Task: estimate the DFT-PBEsol result for CdZnTe2 (space group P3m1).
Answer: theoretical smallest direct gap 0.711 eV

Task: estimate the DFT-PBEsol result for MoNbTiSi$_{6}$ (space group P2).
Answer: ΔE$_{f}$ -0.64 eV atom⁻¹

Q: What does DFT-PBEsol give for LiC (space group Immm) (under biaxial strain of -2.4% in the (001) plane)?
A: The wavenumber of the lowest-lying optical phonon at the Brillouin zone centre (negative if imaginary) is 275.4 cm-1, the orientationally averaged electronic relative permittivity ε$_{r}$,∞ is 3.492 and the zero-frequency electronic refractive index (directional average) is 1.869.

Q: What does rVV10 give for ordered Sn$_{0.5}$Ge$_{0.5}$Se$_{0.5}$Te$_{0.5}$ (space group R3m)?
A: The a is 4.287 Å, the unit-cell edge length c is 22.07 Å, the density is 5.642 g/cm3 and the avg. NN distance r$_{NN}$ is 2.892 Å.

Task: estimate the SCAN result for CeRu2Si2 (space group I4/mmm) (-3% uniaxial strain along [100]).
Answer: largest atomic spin magnetic moment 0.705 Bohr magnetons

Task: estimate the DFT-PBE result for TiRuSnLaO$_{6}$ (space group F$\bar{4}$3m).
Answer: net magnetic moment μ 0.10 Bohr magnetons per atom

Task: estimate the EAM (force field) result for Fe5Co4Ni (space group R-3m).
Answer: wavenumber of the lowest-lying optical phonon at the Brillouin zone centre (negative if imaginary) 103.2 cm-1

Task: estimate the HSE06@PBE result for Zn$_{2}$MgO$_{3}$ (space group P3m1) (under biaxial strain of -3% in the (0001) plane).
Answer: theoretical smallest direct gap 3.087 eV
As measured, Zn2MgO3 (alloy, P63mc) has a band gap of 3.99 eV (film, optical transmission).